First-principles data

α-LiIO3 / r²SCANh / low-frequency dielectric constant: 7.3 [experimental value: static permittivity = 6.6 (for longitudinal-wave transducer element)]
LiGaO2 [Pna2_1, No. 33] / r²SCAN+D3 / low-frequency dielectric constant: 6.5 [experimental value: static permittivity = 8.5 (for longitudinal-wave transducer element)]
rutile MnF2 / PBE0 / low-frequency dielectric constant: 7.5
Li2GeO3 [Cmc2_1, No. 36] / GGA-PBE / low-frequency dielectric constant: 7.0 [experimental value: static permittivity = 6.36 (powder, Hakki-Coleman microwave resonator)]